According to r²SCAN, ZnIn2SnN4 (No. 82) has a V/N of 14.5 A^3/atom.

According to optB88-vdW, CdPbF6 (R-3) has a V/N of 15.2 A^3/atom.

At the LDA level, SnB2TiS6 (R-3) (+0.5% biaxial strain in the (0001) plane) shows a V/N of 18.8 A^3/atom.

According to PBEsol, Ti5WSb2 (No. 115) has a V/N of 16.8 A^3/atom.

According to rev-vdW-DF2, Heusler Rh2CuSn (No. 225) has a V/N of 15.3 A^3/atom. As measured, Rh2CuSn (Fm-3m) has a volume of 14.51 Å³/atom (diffraction).

At the HSEsol level, BeHgSn2As4 (No. 121) shows a V/N of 24.3 A^3/atom.

At the r²SCAN level, Ti3WPd2 (No. 65) (external pressure of 1.5 GPa) shows a V/N of 15.5 A^3/atom.

According to r²SCAN, cadmium indium selenide (No. 97) has a V/N of 27.0 A^3/atom.

At the WC level, Ca3PI3 (No. 25) shows a V/N of 38.8 A^3/atom. Experimentally, Ca3PI3 (I4132) has a volume of 33.35 Å³/atom (diffraction).

According to PET-OMat-S (machine-learned potential), barium orthovanadate (No. 166) (biaxially strained by -0.5% in the (0001) plane) has a V/N of 16.6 A^3/atom. As measured, unstrained Ba3V2O8 (R-3m) has a volume of 15.70 Å³/atom (diffraction).

At the HSE06 level, Ta8Al (No. 139) (biaxially strained by -0.5% in the (001) plane) shows a V/N of 17.8 A^3/atom.

At the OFR2 level, La2NbVO8 (No. 119) shows a V/N of 15.6 A^3/atom.